Calculated properties

Experiment gives ZrSiO4 (I41/a) a volume of 10.09 Å³/atom (diffraction).
Q: What does r2SCAN meta-GGA give for reidite (zirconium orthosilicate)?
A: The volume is 10 Å³/atom.

Q: What does r2SCAN+D4 give for VO2F·H2O in Pc, No. 7?
A: The volume is 10 Å³/atom.

Task: estimate the r2SCAN meta-GGA result for LaFe3 in Cmcm.
Answer: volume 18 Å³/atom

Task: estimate the r2SCAN meta-GGA result for the (1 0 0) facet of β-lead(IV) oxide.
Answer: surface energy 0.9 J/m2

Task: estimate the r2SCAN+rVV10 result for GaCr8Te16 in P3m1.
Answer: energy of formation -0.4 eV/atom

Task: estimate the r2SCAN meta-GGA result for BeSi5As2 in P-4m2, No. 115.
Answer: net moment 0.0 μB/atom

Task: estimate the r2SCAN meta-GGA result for the (1 0 0) facet of RuPSe in P21/c, No. 14.
Answer: ionization energy 5.5 eV

Q: What does r2SCAN meta-GGA give for La3InS6 in P21212, No. 18?
A: The energy of formation is -2.1 eV/atom.

Task: estimate the r2SCAN meta-GGA result for a neutral N vacancy in Sr3CoN3 in P63/m.
Answer: change of the net moment by a vacancy 1 μB

Q: What does HSE06 hybrid DFT give for NdAlO3 in R-3c (remark: 4f levels left out)?
A: The calculated band gap is 5.7 eV.

When CdSe (F-43m) is measured, the band gap is 1.7 eV (zincblende, 300 K) and the density is 5.66 g/cm³ (zinc blende).
Q: What does HSEsol give for sphalerite-type cadmium selenide?
A: The calculated least direct gap is 1.41 eV, the density is 5.68 g/cm³ and the energy above competing phases is -395 meV/atom.

Task: estimate the r2SCAN meta-GGA result for the (0 0 1) facet of Sc5AgIn2 in Cmmm, No. 65.
Answer: surface energy 1.2 J/m2

Task: estimate the r2SCAN+U result for TiVO3 in R-3, No. 148.
Answer: shear modulus 89 GPa and Young's modulus 231 GPa

Q: What does r2SCAN meta-GGA give for the (1 1 0) facet of YCo4B4 in P42/nmc, No. 137?
A: The surface energy is 2.4 J/m2.

Q: What does r2SCAN+rVV10 give for Cs4Zr12C9O6 in P-3, No. 147?
A: The net moment is 0.0 μB/atom.

Task: estimate the r2SCAN meta-GGA result for SrMg2N2 in C2/m.
Answer: density 3.78 g/cm³ and cohesive energy 3.81 eV/atom